Calculated properties

Crystal, Symmetry, Case, Theory, Remark, Result, measured
RbAu5, P6/mmm, -, "r2SCAN+rVV10, from the optical spectrum", -, plasma frequency of the conduction electrons 5.31 eV, -
Pt2ZnGa2Si, P-4m2, "wavelength: 532, thickness: 10", "PBEsol, for the best-conducting or the mean polarisation", -, energy of the lowest-lying plasmon mode for the most conducting or the mean polarization 15.71 eV, -
PdZr2Se2S2, Pm, -, r²SCAN, -, theoretical E_gap 0.51 eV, -
Bi2Si3O6(BO3)2, I213, -, r²SCAN, -, mass per unit volume 4.46 g/cm^3; ΔE vs. competing phases 76 meV/atom; E_coh per atom 5.84 eV per atom, -
NaSrBi, P63/mmc, -, r2SCAN+rVV10, -, formation energy per atom -0.85 eV per atom, -
Ti2VB4, Imm2, -, r²SCAN, -, atomic volume 9.2 A^3/atom, -
RaPb2F6, Immm, without spin polarization, HSE06, -, theoretical direct band gap 6.26 eV; mass per unit volume 7.36 g/cm^3, -
Li4SrBi2, P63/mmc, -, r2SCANh, -, atomic volume 24.6 A^3/atom, -
CaYPS, P4/mmm, -, r²SCAN, -, mass per unit volume 3.46 g/cm^3; ΔE vs. competing phases 52 meV/atom; E_coh per atom 5.25 eV per atom, -
Mo6Be2C7, R-3m, -, r²SCAN, -, fully quasi-harmonic mean linear thermal expansivity at T = 300 K computed with r2SCAN 4.4 ×10⁻⁶ K⁻¹; fraction of the positive thermal expansion cancelled by negative-Grüneisen phonons at 300 K (r2SCAN) 0.0 %, -
Rb2MgBiBr, P4/nmm, -, rev-vdW-DF2, -, net magnetization 0.00 μ_B/atom, -
Li2PdPb, F-43m, -, r²SCAN, -, intrinsic resistivity at 300 K 11.6 μΩ cm, -
brannerite-type ZnV2O6, C2/m, -, r2SCAN+rVV10, without LO-TO splitting, top zone-centre optical mode 935 cm⁻¹, "highest zone-centre phonon 914 cm⁻¹ (powder, Raman)"
LiWO3F, C2/m, -, r2SCAN+rVV10, -, formation energy per atom -2.56 eV per atom, -
Li2TiGeO5, P1, -, r2SCAN+rVV10, -, atomic volume 12.4 A^3/atom, -
orthorhombic caesium tin bromide, -, -, r2SCAN+rVV10, -, net magnetization 0.00 μ_B/atom, -